First-principles data

| compound | space group | case | theory | remark | result | experimental value |
|---|---|---|---|---|---|---|
| Ge2SiC | Pmm2 | - | PBE | - | N(E) within ~0.4 eV of EF 0.238 states/eV per atom | - |
| Sn4Si4C5Ge3 | Pm | - | WC | - | N(E) within ~0.4 eV of EF 0.147 states/eV per atom | - |
| TaNb3N4 | P-6m2 | - | PBE | - | N(E) within ~0.4 eV of EF 0.107 states/eV per atom | - |
| TaV2S6 | - | free-standing 2D crystal | PBEsol | - | N(E) within ~0.4 eV of EF 0.619 states/eV per atom; electron spin polarization in an energy window around EF -3.86 %; max. atomic spin moment ms 0.496 Bohr magnetons | - |
| CoNi3Si8 | Cmmm | - | PBEsol | - | N(E) within ~0.4 eV of EF 0.193 states/eV per atom | - |
| InVC2 | P3m1 | - | PBE | - | N(E) within ~0.4 eV of EF 0.392 states/eV per atom | - |
| Au2In3Sn | R-3m | - | r2SCAN | - | N(E) within ~0.4 eV of EF 0.311 states/eV per atom | - |
| L10 iron platinum | - | point defect Au_Pt, doped with 12.5% gold and biaxially strained by +1.6% in the (001) plane | PBE | - | N(E) within ~0.4 eV of EF 0.779 states/eV per atom; electron spin polarization in an energy window around EF -54.03 %; total magnetization of the cell 26.61 Bohr magnetons; max. atomic spin moment ms 2.976 Bohr magnetons | - |
| WZrS3Se | P3m1 | neutral Zr-on-W antisite, 24-atom cell | r2SCAN | doubtful: the average over energy may be far from the value at the Fermi level itself, and can even change the other way | N(E) within ~0.4 eV of EF 0.427 states/eV per atom | - |
| TaWN2 | Pmm2 | point defect C_N (next to 2 Ta and 4 W), doped with 4.17% carbon | PBE | - | N(E) within ~0.4 eV of EF 0.369 states/eV per atom | - |
| Hf2CN | P4/mmm | - | LDA | - | N(E) within ~0.4 eV of EF 0.220 states/eV per atom; HfN–HfC mixing energy (Fm-3m endmembers as reference) -59.18 meV per atom | - |
| Ge2TeSSe2 | - | sheet | PBEsol | - | N(E) within ~0.4 eV of EF 0.341 states/eV per atom | - |
| Ge5C | I-4m2 | - | GFN1-xTB (tight binding) | - | N(E) within ~0.4 eV of EF 0.091 states/eV per atom | - |
| Sn2Ge2S4Te3Se | - | free-standing 2D crystal | rev-vdW-DF2 | - | N(E) within ~0.4 eV of EF 0.424 states/eV per atom | - |
| Fe5PtNi4 | P4/mmm | point defect Mn_Fe (site 2 of 3), doped with 10% manganese | PBE | - | N(E) within ~0.4 eV of EF 0.867 states/eV per atom; electron spin polarization in an energy window around EF -34.05 %; total magnetization of the cell 32.53 Bohr magnetons; max. atomic spin moment ms 2.976 Bohr magnetons | - |
| W3GeSi5 | Fmm2 | point defect In_Si (next to 1 Ge, 4 Si and 5 W), doped with 6.67% indium | r2SCAN+SOC | doubtful | N(E) within ~0.4 eV of EF 0.168 states/eV per atom | - |
| B20 nickel monosilicide | P213 | - | rSCAN | - | N(E) within ~0.4 eV of EF 0.322 states/eV per atom | - |
| TaPtSe4 | P-3m1 | point defect In_Pt, 1/4 substitution | optB88-vdW | - | N(E) within ~0.4 eV of EF 0.466 states/eV per atom | - |
| BaPbNb2O6 | P4/mmm | neutral point defect V_Pb, 40-site supercell | PBEsol | - | N(E) within ~0.4 eV of EF 0.242 states/eV per atom | - |
| WTi4C5 | R-3m | point defect S_C (site 2 of 3), doped with 20% sulfur | PBEsol | - | N(E) within ~0.4 eV of EF 0.460 states/eV per atom | - |
| PtNiGe2(100) surface | Pmn21 | 7.1 Å thick layer | PBEsol | - | N(E) within ~0.4 eV of EF 0.482 states/eV per atom | - |
| ordered PtSi0.25Ge0.75 | I4mm | - | PBE | - | N(E) within ~0.4 eV of EF 0.204 states/eV per atom | - |
| ordered W0.25Mo0.75N | P-6m2 | neutral point defect V_N (next to 6 Mo), 32-site supercell | RPBE | - | N(E) within ~0.4 eV of EF 0.428 states/eV per atom | - |
| PtPdSi2 | Pmc21 | point defect Zn_Pt, doped with 25% zinc | PBEsol | - | N(E) within ~0.4 eV of EF 0.290 states/eV per atom | - |
| LiMgPdSn-type MnFeCoSi | - | - | PBEsol | - | N(E) within ~0.4 eV of EF 0.921 states/eV per atom; electron spin polarization in an energy window around EF 25.09 %; max. atomic spin moment ms 2.377 Bohr magnetons | ordered moment = 2.22 μB (polycrystal, for Mn, 295 K, XMCD sum rules) |
| CeLaRu4 | F-43m | Y substituting for Ce, 1 in 4 | PBEsol | - | N(E) within ~0.4 eV of EF 1.370 states/eV per atom | - |
| Pd2Si (dipalladium silicide) | P31m | neutral point defect V_Pd (4-fold site), 27-site supercell | LDA | - | N(E) within ~0.4 eV of EF 0.220 states/eV per atom | - |
| ordered Sn0.375Si0.125Ge0.5 | Fmm2 | - | PBE | - | N(E) within ~0.4 eV of EF 0.085 states/eV per atom; SnGe–SiGe mixing energy (Pmma endmembers as reference) 22.51 meV per atom | - |
| Ge3C | P3m1 | neutral point defect V_Ge (next to 3 C), 36-site supercell | PBE+D3 | - | N(E) within ~0.4 eV of EF 0.199 states/eV per atom | - |
| zinc blende indium monobismuthide | - | point defect Hg_In, 1/16 substitution | LDA | - | N(E) within ~0.4 eV of EF 0.204 states/eV per atom | - |
| Ta3MoWC5 | Imm2 | - | r2SCAN | - | N(E) within ~0.4 eV of EF 0.405 states/eV per atom | - |
| TiNbB4 | P6/mmm | point defect Cl_B, 1/16 substitution | PBEsol | - | N(E) within ~0.4 eV of EF 0.316 states/eV per atom | - |